{"formula": "stannite Cu2CdSnS4", "xc": "r2SCAN+rVV10", "calculated largest gap near E_F [eV]": 0.384, "calculated HOMO-LUMO energy gap ΔE_HL [eV]": 0.283, "expt.": "band gap 1.45 eV"}
{"formula": "CaYAgS3", "sg": "C2/m, no. 12", "case": "substitutional selenium on the sulfur site (next to 4 Ag and 2 Y), 1 in 18", "xc": "HISS", "calculated largest gap near E_F [eV]": 1.865, "calculated HOMO-LUMO energy gap ΔE_HL [eV]": 1.865}
{"formula": "ScGa3Al3N7", "sg": "Cm, no. 8", "case": "neutral nitrogen vacancy (site 5 of 7), 42-atom cell", "xc": "HSE06 hybrid DFT", "calculated largest gap near E_F [eV]": 1.563, "calculated HOMO-LUMO energy gap ΔE_HL [eV]": 1.125, "net spin magnetic moment per cell [μ_B]": 1, "maximum local spin moment [μ_B]": 0.099}
{"formula": "cubic Y2O3", "sg": "Ia-3", "case": "Pd substituting for Y (site 1 of 2), 1 in 16", "xc": "optPBE-vdW", "calculated largest gap near E_F [eV]": 1.562, "calculated HOMO-LUMO energy gap ΔE_HL [eV]": 0.661, "expt.": "undoped Y2O3 (Ia-3): band gap 5.6 eV (approximate)"}